Simulation summary

Q: What does r²SCAN give for Cd$_{5}$Zn$_{2}$Se$_{2}$Te$_{5}$ (R3m)?
A: The volume is 31.5 Å³/atom.

Q: What does TM give for Al$_{6}$NP$_{4}$As (P3m1)?
A: The formation energy is -0.48 eV/atom.

Q: What does mBEEF give for PdAgBr$_{6}$ (C2/m)?
A: The density of states within about 0.2 eV of the Fermi level is 0.350 states/eV per atom.

Q: What does GGA-PBEsol give for ordered ZnAlSi$_{0.5}$Ge$_{0.5}$O$_{4}$F (C2)?
A: The lowest optical phonon at the zone centre (negative if imaginary) is -45.27 cm⁻¹, the mean electronic relative permittivity is 3.389 and the long-wavelength refractive index (mean over directions) is 1.841.

Task: estimate the HSE06 result for Zn$_{2}$LaAuTe$_{4}$ (P2/m) (at 4 GPa).
Answer: theoretical band gap 0.00 eV

Q: What does optB88-vdW give for Ag$_{3}$ZrSe$_{4}$ (Amm2)?
A: The density of states within about 0.4 eV of the Fermi level is 0.384 states/eV per atom.

Task: estimate the HSE06@PBE result for ZrSnSe$_{2}$S$_{2}$ (P$\bar{4}$).
Answer: theoretical band gap 2.06 eV

Task: estimate the MS0 result for Ba$_{2}$IrPtS$_{6}$ (Fm$\bar{3}$m).
Answer: volume 22.2 Å³/atom

Q: What does HSE06 give for MgGaAlSe$_{2}$TeS (P1) (P1 order with 100% unlike pairs)?
A: The theoretical band gap is 2.87 eV.

Task: estimate the GGA-PBEsol result for Sc$_{4}$NiPt$_{3}$Cu$_{4}$Sn$_{4}$ (P$\bar{4}$3m) (+3% biaxial strain in the (001) plane).
Answer: density of states within about 0.4 eV of the Fermi level 0.348 states/eV per atom and mean in-plane stress, positive in tension 1.646 GPa

Q: What does r2SCAN+SOC give for Zr$_{2}$Ag$_{2}$Mg$_{3}$Sn (Fmmm)?
A: The density of states within about 0.2 eV of the Fermi level is 0.567 states/eV per atom.

Q: What does PET-OMat-S (machine-learned potential) give for Cu7Ge (Fm-3m)?
A: The longitudinal speed of sound in a polycrystal is 4.519 km/s, the transverse speed of sound in a polycrystal is 2.167 km/s and the elastic Debye temperature is 314.4 K.

Task: estimate the GGA-PBEsol result for MnNiGe (P63/mmc) (spins 90° spiral).
Answer: mean distance to the nearest neighbour 2.404 Å

Q: What does HSE06 give for normal spinel MgAl$_{2}$O$_{4}$ (-1% biaxial strain in the (110) plane)?
A: The theoretical smallest direct gap is 7.287 eV, the hole mass (harmonic mean over directions) is 1.976 m_e, the energy relative to the unstrained cell is 2.673 meV/atom and the mean in-plane stress, positive in tension is -4.293 GPa.

Task: estimate the r2SCAN+rVV10 result for CO$_{2}$ (Cmce) (remark: doubtful).
Answer: volume 13.5 Å³/atom
Experimentally, CO2 (Pa-3) has a volume of 14.82 Å³/atom (150 K, diffraction).

Task: estimate the LDA result for Hf6AlGaN2 (Amm2) (remark: doubtful: it includes the strain energy of another functional's geometry).
Answer: formation energy -1.27 eV/atom